Computed values

LiHNb2O6 (R3), at 3 GPa
functional: PBEsol
atomic volume: 9.4 Å³ per atom

rhombohedral SnScAlO₄ (#160), at a pressure of 4 GPa
functional: AM05
computed electronic band gap: 0.00 eV

CoPdMn (P-3m1)
functional: MACE-MPA-0 (machine-learned potential)
remark: not the ground state
bulk modulus B: 118 GPa

trigonal GeC₄Si₃ (#156), at a pressure of 5 GPa
functional: HSE06@PBE
computed electronic band gap: 2.03 eV

Sn2GeSiO8 (P1)
functional: rigid-ion Morse (force field)
aggregate shear-wave velocity VS: 4.256 km s⁻¹
ΘD (elastic): 646.1 K

NiTi (P4/mmm)
functional: PBE
atomic volume: 13.5 Å³ per atom
lab value: NiTi (P21/m): volume = 13.69 Å³/atom (diffraction)

tetragonal Mn₆ZnAlC₂ (#123)
functional: WC
net magnetization: 0.92 μB/atom

CuIn (Imma)
functional: MACE-MPA-0 (machine-learned potential)
atomic volume: 18.2 Å³ per atom

half-Heusler HfNiSi
functional: PET-OMat-S+D3(BJ) (machine-learned potential)
E_f: -0.84 eV per atom

trigonal In₃GaAl₂N₆ (#156), (112̄0) biaxial strain, ε = +2.4%
functional: PBEsol
lattice parameter a: 3.371 Å
cell parameter along the c axis: 16.78 Å
mass density: 5.669 g/cm3
average distance from each atom to its closest neighbor: 1.998 Å
min. Ga–1NN distance: 1.949 Å
maximum first-shell Ga–neighbour separation r_max: 2.051 Å

monoclinic GdGa₃O₆ (#8), (001) biaxial strain, ε = +1.2%
functional: PBE
lattice parameter a: 13.06 Å
lattice parameter b: 3.307 Å
cell parameter along the c axis: 6.078 Å
mass density: 5.978 g/cm3
average distance from each atom to its closest neighbor: 1.928 Å
min. O–1NN distance: 1.832 Å

rhombohedral LaLuAl₂O₆ (#155)
functional: PBE
atomic volume: 10.8 Å³ per atom

trigonal Mg₃Hg₂ZnS₆ (#156)
functional: PET-OMAD-S (machine-learned potential)
elastic stiffness constant C44: 14.38 GPa

PbSiGe2 (P-4m2)
functional: PET-OMAD-S (machine-learned potential)
Hill-averaged shear modulus GH: 24.47 GPa
VRH-averaged elastic modulus E: 63.85 GPa
elastic stiffness constant C11: 90.36 GPa
elastic stiffness constant C12: 35.82 GPa
elastic stiffness constant C13: 39.70 GPa
elastic stiffness constant C33: 79.61 GPa

eta2-AlCu, uniaxially strained by +1.5% along [001]
functional: LDA
computed electronic band gap: 0.00 eV
lab value: unstrained AlCu (C2/m): band gap = 0 eV (metallic, no gap)

HfTi3N4 (R-3m), -1% uniaxial strain along [0001]
functional: r2SCAN
lattice parameter a: 3.066 Å
cell parameter along the c axis: 29.52 Å
mass density: 7.839 g/cm3
average distance from each atom to its closest neighbor: 2.147 Å
min. Ti–1NN distance: 2.130 Å
maximum first-shell Ti–neighbour separation r_max: 2.158 Å

Pt₃SSe₅, freestanding sheet
functional: LAK
conduction-band effective mass: 0.32 m0

cubic Ba₂ZrSnO₆ (#225)
functional: GW (G0W0 from PBE)
computed smallest direct gap: 5.990 eV
lab value: BaZr0.5Sn0.5O3 (alloy, Pm-3m): band gap = 4.2 eV (UV-vis diffuse reflectance at room temperature)

orthorhombic MoGe₂, (001) biaxial strain, ε = +3%
functional: PBEsol
atomic volume: 16.2 Å³ per atom
lab value: unstrained MoGe2 (Pnma): volume = 15.65 Å³/atom (diffraction)

SrAl6HfO12 (C2), +0.75% biaxial strain in the (001) plane
functional: PBE
maximum first-shell O–neighbour separation r_max: 1.851 Å
ε⊥ (normal to the (001) plane): -0.195 %

Nd2MnO4 (I4/mmm)
functional: PBE
remark: doubtful
density of states within about 0.2 eV of the Fermi energy: 0.568 states/eV per atom
spin polarization around the Fermi energy: 45.13 %

tetragonal Li₄Mn₄PAs₃ (#99)
functional: PBE
net magnetization: 0.00 μB/atom

hexagonal V₂TaMoP₄ (#187)
functional: MACE-MPA-0 (machine-learned potential)
E_f: -0.78 eV per atom

hexagonal LaRu₃Si₂ (#191)
functional: PBEsol
atomic volume: 16.3 Å³ per atom
lab value: LaRu3Si2 (P63/m): volume = 16.55 Å³/atom (diffraction)

AlB2-type VB2 (P6/mmm), +0.8% uniaxial strain along [1-100]
functional: PBE
lattice parameter a: 3.013 Å
cell parameter along the c axis: 3.024 Å
mass density: 5.090 g/cm3
average distance from each atom to its closest neighbor: 1.922 Å
min. B–1NN distance: 1.733 Å
maximum first-shell B–neighbour separation r_max: 1.741 Å
lab value: unstrained VB2 (AlB2 type, P6/mmm): density = 5.1 g/cm³ (X-ray density); unstrained VB2 (C32, P6/mmm): a = 2.998, c = 3.056 Å (V-rich)

pyrite-type RuS₂ (#205), at a pressure of 3 GPa
functional: B3LYP
computed smallest direct gap: 2.639 eV
lab value: RuS2 (Pa-3) at ambient pressure: smallest direct gap = 1.85 eV

rhombohedral GeSi₇ (#146), (0001) biaxial strain, ε = -1%
functional: PBEsol
atomic volume: 18.1 Å³ per atom

monoclinic BaPbZr₂O₆ (#6)
functional: LDA
atomic volume: 14.3 Å³ per atom

GeO2 (Fm-3m)
functional: r2SCAN
remark: doubtful
density of states within about 0.2 eV of the Fermi energy: 0.013 states/eV per atom

rhombohedral Mg₂AsBr (#160), at a pressure of 6 GPa
functional: PBE
lowest zone-center optical phonon frequency (negative if imaginary): 51.48 cm^-1

NbSSe (R3m), -0.8% biaxial strain in the (0001) plane
functional: r2SCAN
computed electronic band gap: 0.00 eV

zinc-blende ZnSe (F-43m)
functional: PBE
Hill-averaged shear modulus GH: 26.90 GPa
VRH-averaged elastic modulus E: 69.71 GPa
elastic stiffness constant C11: 79.70 GPa
elastic stiffness constant C12: 45.58 GPa
elastic stiffness constant C44: 36.50 GPa
lab value: shear modulus = 29.1 GPa, Young's modulus = 67 GPa (polycrystal, standard CVD), C11 = 80.96 GPa (cubic, single crystal, 298 K, constant E), C12 = 48.8 GPa (298 K), C44 = 39.6 GPa (single crystal, 298 K)